{"compound": "monoclinic MgZn2Se3", "space_group": "Cc", "method": "r2SCAN", "κ_lat along the a axis at 300 K from the phonon Boltzmann equation in r2SCAN [W/mK]": 12.01, "κ_lat,b (300 K, BTE, r2SCAN) [W/mK]": 10.69, "lattice thermal conductivity along [001] at 300 K obtained by solving the BTE with r2SCAN force constants [W/mK]": 11.93, "thermal-conductivity-weighted median phonon mean free path at 300 K from r2SCAN BTE calculations [nm]": 153.9, "isotopically pure average lattice thermal conductivity at 300 K (r2SCAN, BTE) [W/mK]": 11.90, "four-phonon contribution to the total scattering rate of heat-carrying phonons at 300 K (BTE, r2SCAN) [%]": 13.8, "experiment": "MgZn2Se3 (alloy, P63mc): thermal conductivity 2.287 W/(m K) (295 K, photopyroelectric calorimetry)"}